First-principles data

Formula, Space group, Case, Theory, Volume [Å³ per atom], expt.
YRuP, P-62m, -, r2SCAN+SOC, 17.0, -
PdNi2Zn3, P4/mmm, -, r2SCAN+rVV10, 12.2, -
ZnAlAsSe, R3m, -1% (0001) biaxial strain, PBEsol+D3, 21.8, -
Pt8Ni2ZnHg, I4/mmm, -, HSE06, 14.9, -
TiAlCu2, P4/nmm, -, r²SCAN, 13.6, TiAlCu2 (Fm-3m): volume 13.66 Å³/atom (diffraction)
wolframite InNbO4, -, -, HSE06, 12.0, volume 11.96 Å³/atom (diffraction)
AgSnGaF6, P3, +1.5% (0001) biaxial strain, SevenNet-l3i5 (machine-learned potential), 15.6, -
TaVSi2P2, P4mm, -, vdW-DF3-opt1, 14.1, -
Cd5Se4Te, I4/m, -, optB88-vdW, 25.1, -
VSi2, Fddd, -, r2SCAN+rVV10, 12.5, VSi2 (P6422): volume 12.82 Å³/atom (diffraction)
MgZr3O, Pm-3m, -, LDA, 17.3, -
K2SrCd2S4, C2/m, -, PBEsol, 26.7, -
Hg3MgSeTe3, Pmm2, -, PBEsol, 32.7, -
La2RhZnC, P4/mmm, -, r²SCAN, 22.2, -
Au2In, I4/mmm, -, MACE-MPA-0 (machine-learned potential), 20.0, -
HfAuIn, F-43m, -, PBEsol, 21.8, -
BaCu2GeS4, P3_121, -, MACE-MPA-0 (machine-learned potential), 22.3, BaCu2GeS4 (P31): volume 21.65 Å³/atom (diffraction)
KBiO2, C2/c, -, PET-OMAD-S (machine-learned potential), 18.7, volume 18.92 Å³/atom (diffraction)
Ba2SrNa, Pmmm, -, TM, 53.5, -
LaIrNi, Imma, -, HSEsol, 17.0, -
TaZr2MoP4, Pmm2, -, PBEsol, 16.4, -
Co3PdC, Pm-3m, -, MACE-MPA-0 (machine-learned potential), 10.6, -
Ba3AlO, Pm-3m, -, r²SCAN, 32.7, -
B3 TiN, -, -, MS-B86bl, 12.2, TiN (Fm-3m): volume 9.49 Å³/atom (diffraction)